Compound; Space group; System; Method; Remark; Result; measured
ordered Mg0.5Cd0.25Zn0.25O; No. 6; uniaxially strained by +1.6% along [100], zero transverse strain; HSE06@PBE; -; calculated smallest direct gap 2.912 eV; -
TiNb5NiPt; No. 25; (100) in-plane biaxial strain of -0.75%; r2SCAN+SOC; -; density of states within about 0.2 eV of the Fermi level 0.758 states/eV per atom; -
Sb4N6Se; No. 58; -; PBEsol; doubtful: it relaxed to a cell whose proportions differ from the given one's by over 8%; lowest optical phonon at the zone centre (negative if imaginary) -156.7 cm⁻¹; -
Mo3Se2S2Te2; No. 8; at 4.5 GPa; r2SCAN+SOC; doubtful; mean electron effective mass 0.58 electron masses; -
MnPt7; I4/mmm; +1.5% uniaxial strain along [110]; PBEsol+DMFT; -; "largest lasting moment of a d shell in the paramagnet 3.929 μB; largest instantaneous moment of a d shell 4.037 μB"; -
Mg2YSbO6; No. 146; +2.4% [0001]/[1-100] shear strain; HSEsol; -; mean electron effective mass 0.42 electron masses; -
HfIr5Al4; No. 123; -; LAK; -; density of states within about 0.2 eV of the Fermi level 0.172 states/eV per atom; -
ordered HgS0.75Se0.25; No. 156; -; SevenNet-l3i5 (machine-learned potential); -; volume 28.0 Å³ per atom; -
Sn2MnTe4; R-3m; on the lattice of Ge2MnTe4; rev-vdW-DF2; -; calculated band gap 0.00 eV; -
NaHgS; No. 12; -; PBEsol; -; mean electron effective mass 0.42 electron masses; -
ScSbS2; No. 15; -; r2SCAN+SOC; doubtful: it includes the strain energy of another functional's geometry; formation energy -1.35 eV per atom; -
MgZn2HgSe4; I-4; -; evGW0@r2SCAN; -; calculated band gap 2.18 eV; -
Lu2SSe2; Immm; +1% uniaxial strain along [001]; HSE06; -; calculated band gap 1.80 eV; -
KU2Te6; No. 71; uniaxially strained by +0.75% along [001]; HSE06; -; net magnetic moment 0.44 μB per atom; -
C12H4F4Br2O2; P-1; -; HISS; -; calculated smallest direct gap 2.867 eV; -
SrBi2O6; No. 162; uniaxially strained by +2% along [11-20]; MS1; -; volume 16.5 Å³ per atom; unstrained SrBi2O6 (P-31m): volume 15.77 Å³/atom (diffraction)
InTlF6; R-3; on the lattice of InRhF6; N12-SX; doubtful; hole mass (harmonic mean over directions) 1.776 m_e; -
Pb2BiTaO6; No. 12; (100) in-plane biaxial strain of -3%; rev-vdW-DF2; doubtful; mean electron effective mass 0.50 electron masses; -
IrCo4Ag3; No. 156; -; PET-OMat-S (machine-learned potential); -; bulk modulus 149 GPa; -
Ni5CuSb2; No. 166; R-3m ordered phase, 50% dissimilar pairs; PBEsol; -; calculated band gap 0.00 eV; -
Cs2Rb2AuBr2Cl; No. 10; -; LDA; -; volume 39.0 Å³ per atom; -
L10 CoPt; No. 123; +2.25% [100]/[001] shear strain; HSE06; doubtful: it relaxed to a cell whose proportions differ from the given one's by over 8%; "density of states within about 0.2 eV of the Fermi level 0.295 states/eV per atom; spin polarisation near the Fermi level -25.80 %; largest spin moment on one atom 2.496 μB; energy relative to the unstrained cell -2.698 meV/atom; shear stress 1.736 GPa"; CoPt (P4/mmm): ordered moment 1.7 μB (for Co, on a powder)
ordered In0.5Ga1.5NAs; No. 8; at 3 GPa; HSE06; -; density of states within about 0.2 eV of the Fermi level 0.045 states/eV per atom; -
A15 Cr3Ge; -; uniaxially strained by -0.5% along [111]; PBEsol; -; calculated band gap 0.00 eV; unstrained Cr3Ge (A15, Pm-3n): band gap 0 eV (a metal, no gap)
InBiSb2O8; No. 82; -; HSE06; -; mean electron effective mass 1.18 electron masses; -
MnRh4Au; No. 2; -; HSE03; -; net magnetic moment 0.61 μB per atom; -
In4SiS4; No. 9; uniaxially strained by +2% along [010]; PBEsol; -; "lattice constant a 13.64 Å; lattice constant b 11.06 Å; lattice constant c 6.509 Å; density 4.634 g/cm³; mean distance to the nearest neighbour 2.440 Å; shortest distance from In to its first shell of neighbours 2.737 Å"; -
CBrN; No. 107; -; rVV10; without LO-TO splitting; highest zone-center phonon frequency 2160 cm⁻¹; CBrN (Pmmn): highest zone-centre phonon 2190 cm⁻¹ (polycrystal, 78 K, Raman)
Ca2CuAgNiO2S2; No. 119; -; PBEsol; -; volume 14.4 Å³ per atom; -
Sn3Si2; Imma; -; SevenNet-0 (machine-learned potential); -; volume 29.3 Å³ per atom; -
NbMoB; No. 63; -; PET-OMat-S (machine-learned potential); -; "shear modulus (Hill average) 141.3 GPa; Young's modulus (Hill average) 356.7 GPa; Poisson's ratio (Hill average) 0.263; longitudinal speed of sound in a polycrystal 7.184 km/s; transverse speed of sound in a polycrystal 4.076 km/s; elastic Debye temperature 573.9 K"; -
In3Ga4PAs6; Cm; -; PBEsol+D3; doubtful: it includes the strain energy of another functional's geometry; formation energy -0.26 eV per atom; -